With r2SCAN0, we obtain for CaTaO2N (Pmc21) (on the r2SCAN structure) a computed band gap of 3.62 eV. In experiments on CaTaO2N (Pnma), the optical gap is 2.4 eV (powder, diffuse reflectance onset). Calculations on orthorhombic caesium lead bromide with r2SCAN+D4 yield a computed band gap of 2.40 eV. With PBE0, we obtain for B20 osmium monosilicide a computed band gap of 1.82 eV. As measured, it has a band gap of 0.34 eV (direct). With HSE06 hybrid DFT, we obtain for PGO (P3, #143) a computed band gap of 3.67 eV. Experimentally, it has a band gap of 3.2 eV (single crystal, approximate). With HSE06 hybrid DFT, we obtain for cotunnite (plumbous chloride) a computed band gap of 4.79 eV. In experiments on it, the band gap is 4.86 eV (probably a direct gap, at an unstated temperature, from optical spectra, on microcrystals embedded in NaCl). With B3LYP, we obtain for orthorhombic arsenic anhydride a computed band gap of 3.57 eV. Calculations on lacunar spinel GaV4Se8 (F-43m) with r2SCANh yield a computed band gap of 0.95 eV. As measured, it has a band gap of 0.17 eV (cubic lacunar spinel, single crystal, 300 K, infrared reflectivity). Calculations on roquesite (copper indium disulfide) (geometry: r2SCAN) with r2SCAN with spin-orbit coupling yield a computed band gap of 0.33 eV. As measured, it has a band gap of 1.53 eV (chalcopyrite). Calculations on Pb3O4 (P42/mbc) with DFT (PBEsol) yield a computed band gap of 1.16 eV. When it is measured, the band gap is 2.1 eV (diffuse reflectance spectroscopy). With optB86b-vdW, we obtain for scacchite (MnCl2) (R-3m) a computed band gap of 2.06 eV. Calculations on hexagonal GaInO3 (geometry: r2SCAN) with HISS yield a computed band gap of 4.35 eV. Measurements on GaInO3 (β-Ga2O3 type, C2/m) find a band gap of 3.3 eV (approximate). With G0W0 from r2SCAN, we obtain for rock-salt potassium bromide (Fm-3m, #225) (structure relaxed with r2SCAN+rVV10) a computed band gap of 7.56 eV. As measured, KBr (Fm-3m) has a band gap of 7.4 eV. With evGW0, we obtain for KSbSe2 (P-1, #2) (structure relaxed with r2SCAN+rVV10) a computed band gap of 2.58 eV. With BEEF-vdW, we obtain for monoclinic Ga2S3 (Cc) a computed band gap of 1.70 eV. Experiment gives Ga2S3 (Cc) a band gap of 3.4 eV. With RPBE, we obtain for In2Ag2GeSe6 (Cc, #9) a computed band gap of 0.65 eV. Experiment gives it a band gap of 1.62 eV (100 K, optical absorption edge). Calculations on Ba2B10O17 (P-1, #2) with PBE0 (remark: it relaxed far from the starting structure) yield a computed band gap of 8.27 eV.